Calculated properties

Within r2SCAN+rVV10, Sn4Se5S3 (Pm) (remark: doubtful) is found to have a m<sub>e</sub>* of 0.48 m0. Within AM05, Sc2Ru4GaIn (P4/mmm) is found to have a density of states within about 0.2 eV of the Fermi energy of 1.186 states/eV per atom. Within mBEEF, La<sub>6</sub>IrO<sub>12</sub> (R-3) (+3% biaxial strain in the (0001) plane) is found to have a maximum local spin moment of 1.589 μ_B. Within PBEsol, In<sub>4</sub>NSb<sub>3</sub> (P3m1) is found to have a volume per atom of 29.4 A^3/atom. Within SCAN, B19 MoRh (+2% biaxial strain in the (100) plane) is found to have a theoretical energy gap of 0.00 eV. In experiments on unstrained MoRh (phase not stated), the band gap is 0 eV (a metal, no gap). Within PBEsol, LaCuO<sub>2</sub> (P6<sub>3</sub>/mmc) is found to have a m<sub>e</sub>* of 0.83 m0. Within r2SCAN-L, ScAu<sub>4</sub>Sn (F-43m) (on the lattice of ScCu4Sn) is found to have a theoretical energy gap of 0.00 eV. C<sub>5</sub>FeO<sub>5</sub> (C2/c) was studied in r2SCAN+rVV10, where its volume per atom equals 14.7 A^3/atom. Experimentally, it has a volume of 16.01 Å³/atom (diffraction). Within LDA, Ir<sub>4</sub>HgGa<sub>3</sub> (P4/mmm) is found to have an optical reflectance for 589 nm light of 48.69 %, a real part of the complex refractive index at 589 nm of 2.897, an extinction coefficient at 589 nm of 2.720, a real part of the complex refractive index at 193 nm of 2.360 and an extinction coefficient at 193 nm of 2.266. Within RPA@r2SCAN, MgGa<sub>2</sub>SnN<sub>4</sub> (Amm2) is found to have an E − E(I-42m ordering) of 63.23 meV atom⁻¹. Within HSE06, CoTiCl<sub>6</sub> (R-3) (on the lattice of MnTiCl6) is found to have a magnetic moment per atom of 0.38 μB per atom. C<sub>16</sub>H<sub>10</sub>CdN<sub>4</sub>O<sub>2</sub> (P-1) was studied in HSE06+D3(BJ), where its m<sub>e</sub>* equals 6.13 m0. Within PBEsol, YMnC<sub>2</sub> (Cmcm) (spins 90° spiral) is found to have a density of states within about 0.4 eV of the Fermi energy of 0.545 states/eV per atom, a maximum local spin moment of 1.147 μ_B and an energy relative to the solution from a ferromagnetic initial guess of 42.91 meV per Mn atom. AlCo<sub>3</sub> (Pm-3m) (+1.5% biaxial strain in the (001) plane) was studied in PBEsol+DMFT, where its max. long-lived d moment (PM state) equals 0.645 μ_B, its largest equal-time local magnetic moment of any d shell equals 1.532 μ_B and its quasiparticle mass enhancement equals 1.998. Within MACE-MPA-0 (machine-learned potential), trigonal HfZrSnO₆ (P3m1) is found to have a lowest zone-centre optic mode frequency (negative when imaginary) of 96.10 1/cm. Within evGW0@r2SCAN, ZrTiO4 (P-421m) (+1% uniaxial strain along [001]) is found to have a theoretical energy gap of 4.31 eV. Experiment gives unstrained ZrTiO4 (alloy, Pbcn) a band gap of 3.65 eV (diffuse reflectance at room temperature). Within HSE06+D3(BJ), C<sub>14</sub>H<sub>16</sub>Cl<sub>2</sub>N<sub>2</sub>O<sub>6</sub> (P-1) (+2.4% biaxial strain in the (100) plane) (remark: doubtful) is found to have a hole effective mass m<sub>h</sub>* harmonically averaged over directions of 3.568 m0. Ru<sub>6</sub>Cu<sub>2</sub>IrCo<sub>6</sub> (Cm) (-0.8% uniaxial strain along [001]) was studied in r2SCAN (remark: not the ground state; doubtful: two programs disagree under PBEsol), where its magnetic moment per atom equals 1.12 μB per atom. InAl<sub>5</sub>Sb<sub>6</sub> (Pm) was studied in LDA (remark: doubtful: the result may have an error that comes from the set-up or the analysis), where its m<sub>e</sub>* equals 0.15 m0. Within r2SCAN+D3(BJ), C12H8N2Te4 (P-1) (at 2 GPa) is found to have an a of 3.366 Å, a b-axis length of 8.801 Å, a lattice parameter c of 10.69 Å, a ρ<sub>calc</sub> of 3.726 g/cc, a mean NN distance of 1.346 Å and a shortest Te–neighbor distance in the first coordination shell of 1.723 Å. Within rev-vdW-DF2, trigonal SrPbZn₂O₂S₂ (P3m1) (-2.4% uniaxial strain along [11-20]) is found to have a theoretical energy gap of 2.15 eV. Xe (Fm-3m) was studied in r2SCAN+D3(BJ), where its median energy of optical excitations equals 10.77 eV and its E − E<sub>bcc</sub> equals -7.91 meV atom⁻¹. Within r2SCAN+rVV10, C8H20AuF6N4P (C2/m) is found to have a theoretical energy gap of 3.75 eV. Within LDA, C<sub>6</sub>H<sub>21</sub>AlN<sub>3</sub>P (Cc) is found to have a m<sub>e</sub>* of 4.87 m0. HgTe (mercuric telluride) (P6<sub>4</sub>22) was studied in Stillinger-Weber (force field), where its G<sub>Hill</sub> equals 6.65 GPa, its polycrystalline Young's modulus (Hill) equals 19.14 GPa, its C11 equals 57.46 GPa, its C12 equals 42.05 GPa, its C13 equals 56.03 GPa and its C33 equals 91.27 GPa. Measurements on HgTe (F-43m) find a shear modulus of 14.7 GPa and a Young's modulus of 39.4 GPa (290 K, Hill average from single-crystal stiffnesses). Within PET-OMAD-S+D3(BJ) (machine-learned potential), RbAuSe (Cmcm) (-1% biaxial strain in the (001) plane) is found to have an elastic strain energy of 0.876 meV atom⁻¹ and an average in-plane stress (tensile positive) of -0.493 GPa. BiY<sub>2</sub>FeO<sub>6</sub> (R3) was studied in r2SCAN (remark: not the ground state), where its Debye temperature from elastic constants equals 385.8 K. Within r2SCAN, B2 NiGa is found to have a density of states within about 0.2 eV of the Fermi energy of 0.415 states/eV per atom and a mean Fermi speed of 7.179 10⁵ m/s. Within r2SCAN, La<sub>3</sub>CoGa<sub>5</sub> (P-62m) is found to have a ρ<sub>calc</sub> of 6.945 g/cc, a mean NN distance of 2.782 Å, an a of 7.129 Å, a lattice parameter c of 4.478 Å and an average distance from the Co site to its 9 nearest neighbors of 2.762 Å. Within LDA (VWN), CoAgRu<sub>6</sub> (P2/m) is found to have a density of states within about 0.2 eV of the Fermi energy of 1.115 states/eV per atom, an electron spin polarization in an energy window around E<sub>F</sub> of -16.96 % and a maximum local spin moment of 1.323 μ_B. Within PBEsol+SOC, infinite-layer LaNiO<sub>2</sub> (+2.4% uniaxial strain along [001], other dimensions held) is found to have a magnetic moment per atom of 0.03 μB per atom. Within DD-PBE0, Mg2ZnBN3 (P63/mmc) (-2.25% biaxial strain in the (0001) plane) is found to have a theoretical minimum vertical band gap of 2.529 eV.